formula  symmetry  case  functional  remark  result  lab value
La4MgOS6  P63mc, No. 186  neutral antisite Mg on the La sublattice (10-fold site), 24-atom supercell  HSE  -  calculated max. energy gap near E_F 3.554 eV; calculated energy gap between occupied and unoccupied states 0.000 eV  -
CoGa2O4  Fd-3m  neutral Ga vacancy, 28-atom cell  HSE  doubtful  calculated max. energy gap near E_F 0.975 eV; total magnetic moment per cell 0.000 Bohr magnetons; maximum local spin moment 3.057 Bohr magnetons  undoped CoGa2O4 (spinel, Fd-3m): optical gap = 3.55 eV (single crystal, ellipsometry)
SiO2  C2, No. 5  -  HSE06@PBE  -  calculated max. energy gap near E_F 7.534 eV; calculated energy gap between occupied and unoccupied states 7.534 eV  SiO2 (quartz, P3121): band gap = 9.0 eV (approximate)
Ga5AlN6  P31m  C substituting for N (site 3 of 3), 5.56% C  vdW-DF  doubtful: the moment doesn't fit the electron count, so bands are partly filled on this k-mesh  calculated max. energy gap near E_F 1.995 eV; calculated energy gap between occupied and unoccupied states 0.000 eV  -
CaRh2O4  Fd-3m, No. 227  F substitutional on O, 6.25% F-doped  HSE06@PBE  -  calculated max. energy gap near E_F 1.161 eV; calculated energy gap between occupied and unoccupied states 1.161 eV; total magnetic moment per cell 1 Bohr magnetons; maximum local spin moment 0.306 Bohr magnetons  -
Cd3ZnS2Se2  P1, No. 1  neutral Zn monovacancy, 32-atom supercell  HSE  -  calculated max. energy gap near E_F 1.623 eV; calculated energy gap between occupied and unoccupied states 0.000 eV; maximum local spin moment 0.302 Bohr magnetons  -
MgZnSi2O6  R3, No. 146  vanadium substitutional on Si (site 1 of 2), 7.14% V-doped  GGA-PBEsol  -  calculated max. energy gap near E_F 2.371 eV; calculated energy gap between occupied and unoccupied states 0.300 eV  -
monoclinic CsH2PO4  P21/m, No. 11  neutral O monovacancy (site 1 of 3), 32-atom supercell  MS2  -  calculated max. energy gap near E_F 5.894 eV; calculated energy gap between occupied and unoccupied states 5.894 eV  -
Ga4TeSeS2  P3m1, No. 156  neutral Te interstitial, 32-atom supercell  HSE  -  calculated max. energy gap near E_F 0.784 eV; calculated energy gap between occupied and unoccupied states 0.784 eV  -
Ga6P5As  Pm  Ge substituting for Ga (site 5 of 6), 16.7% Ge  GGA-PBEsol  doubtful  calculated max. energy gap near E_F 0.359 eV  -
SnSSe  C2, No. 5  Ti substitutional on Sn (next to 2 S and 4 Se), 1/8 substitution  GGA-PBEsol  -  calculated max. energy gap near E_F 0.202 eV; calculated energy gap between occupied and unoccupied states 0.202 eV  SnSSe (alloy, P-3m1): band gap = 1.59 eV (nanostructure, diffuse reflectance)
ScGaN2  Imma  -  r²SCAN  -  calculated max. energy gap near E_F 0.416 eV; calculated energy gap between occupied and unoccupied states 0.416 eV  -